Simulation summary

| Formula | Symmetry | System | Theory | Remark | Result | experiment |
|---|---|---|---|---|---|---|
| In$_{2}$Ga$_{2}$P$_{3}$As | Cm | - | PET-OMat-S (machine-learned potential) | - | atomic volume 24 Å³ per atom | - |
| CoNi$_{3}$Si$_{8}$ | C2/m | neutral vacancy on the Si sublattice (V$_\text{Si}$) (site 1 of 4), 36 atoms per supercell, pure elements as reference | r²SCAN | - | energy of formation 1.2 eV | - |
| TiSi | Cmmm | neutral Ti-on-Si antisite, 32-atom cell, Si-rich | MACE-MPA-0 (machine-learned potential) | - | energy of formation 1.5 eV | - |
| HfPtS2Se2 | Pm | neutral S-on-Se antisite (next to 1 Hf and 2 Pt), 24-atom cell, from the pure elements | SCAN | doubtful: it includes the strain energy of another functional's geometry | energy of formation -0.2 eV | - |
| Y$_{2}$GaAlN$_{4}$ | Cm | - | GGA-PBEsol | - | atomic volume 14 Å³ per atom | - |
| InGaSe2 | R3m | sheet, 4 layers | PBEsol+D3(BJ) | - | energy of cleavage 0.5 J m-2 | - |
| rutile SnO2 | P42/mnm | Al substituting for Sn, 1 in 8 | GGA-PBE | doubtful | total magnetic moment per cell 0.185 μ_B; maximum local spin moment 0.036 μ_B | - |
| Cs3RbH4 | Pm-3m | - | r²SCAN | - | enthalpy of formation -0.3 eV atom⁻¹ | - |
| Ga$_{4}$SeS$_{3}$ | P3m1 | Cl at the Se position (Cl$_\text{Se}$), substitution level 1/4 | PBE+D3(BJ) | - | substitution energy E$_{sub}$ 0.5 eV | - |
| SrMgSeTe | R3m | (11-20) facet, 8.7 Å slab | AM05 | - | surface energy γ 0.5 J m-2 | - |
| Sn$_{2}$STe | R-3m | (11-20) facet, 6.4 Å slab | GGA-PBEsol | - | average distance from each atom to its closest neighbor 2.829 Å; slab thickness between the outermost nuclei 4.357 Å; shortest interatomic distance 2.724 Å | - |
| BaBe3O4 | P-62c | neutral Be vacancy (3-fold site), 64-atom cell, from the pure elements | RPBE | doubtful: it includes the strain energy of another functional's geometry | energy of formation 7.5 eV | - |
| monoclinic Cu$_{2}$SnS$_{3}$ | - | - | GGA-PBE | - | unit cell dimension a 6.709 Å; unit cell dimension b 11.62 Å; cell length c 6.740 Å; angle β between the conventional lattice vectors a and c 109.7 ° | a = 6.66, b = 11.54, c = 6.66 Å (powder, XRD, on the paper's own axes) |
| Mg$_{2}$Zn | - | thin film exposing the (001) face, thickness ~14 Å, In replacing the outermost Mg atoms | GGA-PBE | - | calculated bandgap energy 0.0 eV | - |
| 1T-TiSe2 | P-3m1 | sheet, 3 layers | PBE+D2 | - | workfunction 5.4 eV | - |
| HfTiN$_{2}$ | P-3m1 | - | WC | doubtful: it includes the strain energy of another functional's geometry | enthalpy of formation -1.6 eV atom⁻¹ | - |
| In$_{3}$P$_{2}$Sb | P3m1 | Sn at the Sb position (Sn$_\text{Sb}$), substitution level 1/4 | r2SCAN+D3(BJ) | doubtful: it includes the strain energy of another functional's geometry | substitution energy E$_{sub}$ 0.7 eV | - |
| PbCl$_{2}$ | - | freestanding sheet | HSE | - | calculated bandgap energy 4.1 eV | - |
| PbBi | P4/mmm | (110) facet, 7.5 Å slab | PW91 | doubtful | mean density of states in a window of roughly ±0.2 eV centred on E$_{F}$ 0.593 states/eV per atom | - |
| Ru | - | thin film exposing the (001) face, thickness ~10 Å, Co replacing the outermost Ru atoms | GGA-PBE | doubtful | net spin moment 0.7 μB per atom | - |
| cubic Rb$_{2}$PtI$_{6}$ | - | (111) facet, 6.4 Å slab | r²SCAN | - | calculated minimum vertical band gap 1.205 eV | bulk Rb2PtI6 (Fm-3m): optical gap 1.33 eV (powder) |
| alpha-Ga2O3 | R-3c | neutral Li interstitial, 40-atom cell, O-rich | MACE-MPA-0 (machine-learned potential) | - | energy of formation -0.9 eV | - |
| SnGe$_{2}$Te$_{3}$ | Cm | In at the Sn position (In$_\text{Sn}$), substitution level 1/4 | r²SCAN | - | unit cell dimension a 7.838 Å; unit cell dimension b 4.241 Å; cell length c 10.59 Å; average distance from the dopant site to its 6 nearest neighbors 3.165 Å; lattice volume change on a per-atom basis -1.142 % | - |
| Sn$_{2}$GeSe$_{6}$ | R-3 | freestanding sheet, 1L | PBE+D3(BJ) | - | calculated bandgap energy 0.5 eV | - |
| In$_{3}$P$_{2}$As | I-4m2 | Sb at the As position (Sb$_\text{As}$), substitution level 1/5 | GGA-PBEsol | - | substitution energy E$_{sub}$ 0.5 eV | - |
| Mg2SnSiO6 | R3 | Au substituting for Mg (site 1 of 2), 1 in 8 | GGA-PBEsol | - | calculated largest spacing between adjacent energy levels near the Fermi level 1.078 eV; calculated ε(lowest unoccupied) − ε(highest occupied) 0.402 eV | - |
| CsI3 | Pnma | (010) surface, 10.2 Å film | optB88-vdW | - | surface energy γ 0.2 J m-2 | - |
| TiWGe$_{2}$Si$_{2}$ | F222 | - | SevenNet-0 (machine-learned potential) | - | modulus of rigidity (Hill average) 56.27 GPa; isotropic Young's modulus in the Voigt–Reuss–Hill (VRH) scheme 151.9 GPa; VRH Poisson's ratio 0.349; longitudinal sound speed in the polycrystalline material 5.472 km s⁻¹; v$_{t}$ (polycrystal) 2.632 km s⁻¹; θ$_{D}$ from the mean sound velocity 359.1 K | - |
| BiSbTe$_{3}$ | R-3m | - | r2SCAN+D4 | - | enthalpy of formation -0.2 eV atom⁻¹ | - |
| 3R-MoSSe | R3m | freestanding sheet, 2 monolayers | HSE | doubtful | valence band maximum below the vacuum level 4.8 eV | - |
| LiAgTa$_{2}$Te$_{6}$ | C2/m | - | PET-OMAD-S (machine-learned potential) | - | modulus of rigidity (Hill average) 25.22 GPa; isotropic Young's modulus in the Voigt–Reuss–Hill (VRH) scheme 65.28 GPa | - |
| NbP | I4$_{1}$md | (110) facet, 8.3 Å slab | rev-vdW-DF2 | - | workfunction 4.2 eV | - |